Computed values

pyrite-type PdN2 [Pa-3], neutral interstitial nitrogen, Pd-rich case, periodic cell with 48 atoms by HSE06 (remark: doubtful: it includes the strain energy of another functional's geometry) => formation enthalpy 2.85 eV
Cu2HgI4 [P-42m], gallium substituting for mercury, sublattice concentration 1/4 by r²SCAN => calculated maximum bandgap in the neighbourhood of the Fermi energy 1.016 eV, calculated ε(lowest unoccupied) − ε(highest occupied) 0.000 eV [experimental value: Cu2HgI4 (I-42m): band gap = 1.96 eV (film, optical measurement)]